DFT results

## YAu3 (Pmmn)
HSE06 results
E_form: -0.7 eV/atom

## Pd2InGa (P63/mmc)
PBEsol results
elastic modulus C33: 149.3 GPa
elastic modulus C44: 61.43 GPa
Poisson's ratio (Voigt–Reuss–Hill average): 0.344
polycrystalline longitudinal elastic wave velocity vl: 4.483 km/s
vt (polycrystal): 2.184 km/s
θD from the mean sound velocity: 285.1 K

## Ga2O3 (P63/mmc), neutral interstitial Ar (Ar_{i}), 40-atom host supercell, O-rich regime
PBEsol results
E_form: 8.2 eV

## Sr5Ca (Pmmn), Ti substituting for Ca (Ti_{Ca}), on 1 of 4 sublattice sites
r2SCAN results
a-axis length: 5.917 angstrom
length of lattice vector b: 12.57 angstrom
unit cell dimension c: 8.503 angstrom
average nearest-neighbor distance at the 12-coordinate dopant site: 4.085 angstrom
relative change in volume per atom: -3.785 %

## Ni3Ga2Al (P4/mmm), (110) surface, 8.1 Å film
HSE06 results
remark: doubtful
electron work function: 4.8 eV

## Ba2ZnBi2 (Ibam)
PBEsol results
average volume per atom: 36 Å3/atom
observed: volume = 36.96 Å³/atom (200 K, diffraction)

## Bi2Sb2S3Te3 (P2/m), 2D form, 1L nanosheet
r²SCAN+D3(BJ) results
electron affinity χ: 4.8 eV

## RbCl2F (Cm)
PBEsol results
frequency of the lowest Γ-point optical mode (negative values denote imaginary frequencies): 57.74 1/cm

## CdIn4As4Se (R3m), (11-20) surface, 6.5 Å film
r2SCAN results
surface energy γ: 0.6 J/m^2

## Sc4InGeC2 (P-6m2), (11-20) surface, 8.2 Å film
PBEsol results
electron work function: 2.9 eV

## HfCo6Si6 (P6/mmm)
PET-OMat-S (machine-learned potential) results
frequency of the lowest Γ-point optical mode (negative values denote imaginary frequencies): -91.69 1/cm

## La7Ni16 (Fmm2), Pd substituting for Ni (Pd_{Ni}) (6-fold site), on 1 of 32 sublattice sites
r2SCAN results
ΔE_sub: -0.7 eV

## Mg5AgSn4 (P4/mmm), (110) surface, 9.4 Å film
HSE06 results
remark: doubtful: it includes the strain energy of another functional's geometry
surface energy γ: 0.5 J/m^2

## CaAu4Cd2 (I4/mmm), Pt substituting for Au (Pt_{Au}), on 1 of 16 sublattice sites
MS-B86bl results
mean density of states in a window of roughly ±0.4 eV centred on EF: 0.292 states/eV per atom

## GeSi3 (Pmmn), (100) surface plane, 11.7 Å layer with hydrogen surface passivation
HSE06 results
ionization potential: 4.9 eV

## La4PS3 (I4/mmm)
SevenNet-l3i5 (machine-learned potential) results
bulk modulus B: 79 GPa

## ScPo (P63/mmc)
r2SCAN results
mean density of states in a window of roughly ±0.2 eV centred on EF: 0.915 states/eV per atom

## BaSb3 (C2/m)
N12 results
mean density of states in a window of roughly ±0.4 eV centred on EF: 0.238 states/eV per atom

## Cs2NbCl4I2 (I4/mmm), (100) surface plane, 7.7 Å slab
r2SCAN results
electron work function: 4.4 eV

## LaBrI2 (P21/m), (110) surface plane, 11.6 Å slab
HSE06 results
electron affinity χ: 3.3 eV

## MnSnS4, 2D form
r2SCAN results
maximum spin magnetic moment on a single atom: 3.205 Bohr magnetons

## h-TiAl2, Sb substituting for Al (Sb_{Al}) (site 1 of 3), on 1 of 24 sublattice sites
PET-OMAD-S (machine-learned potential) results
ΔE_sub: 0.7 eV

## In3NSb2 (I-4m2), neutral In vacancy (V_{In}) (next to 4 Sb), periodic cell with 30 atoms
r²SCAN+SOC results
mean density of states in a window of roughly ±0.4 eV centred on EF: 0.237 states/eV per atom

## tungstenite (WS2) (P63/mmc), Ba substituting for W (Ba_{W}), on 1 of 8 sublattice sites
r²SCAN+D3(BJ) results
remark: doubtful: the moment doesn't fit the electron count, so bands are partly filled on this k-mesh
total spin magnetic moment of the cell: 3.188 Bohr magnetons
maximum spin magnetic moment on a single atom: 0.395 Bohr magnetons